- CuNiSb2 [P-3m1, no. 164], biaxial ε_∥ = -2%, (11-20) plane: DFT-r2SCAN lattice constant a 4.022 angstrom, c-axis length 5.003 angstrom, theoretical density 8.508 g cm⁻³, average nearest-neighbour interatomic distance 2.546 angstrom, d_min(Sb–first shell) 2.590 angstrom, maximum first-shell bond length around antimony 2.720 angstrom; vs expt.: unstrained CuNiSb2 (P-3m1): a = 4.051, c = 5.138 Å (diffraction)
- L10 PtCo [P4/mmm, no. 123], uniaxially strained by +1.2% along [110]: DFT-r2SCAN lattice constant a 2.680 angstrom, c-axis length 3.725 angstrom, theoretical density 15.77 g cm⁻³, average nearest-neighbour interatomic distance 2.644 angstrom, d_min(Co–first shell) 2.644 angstrom, maximum first-shell bond length around cobalt 2.680 angstrom; vs expt.: unstrained PtCo (P4/mmm): a = 2.691, c = 3.684 Å (diffraction); unstrained PtCo (phase not stated): density 15.7 g/cm³ (X-ray density)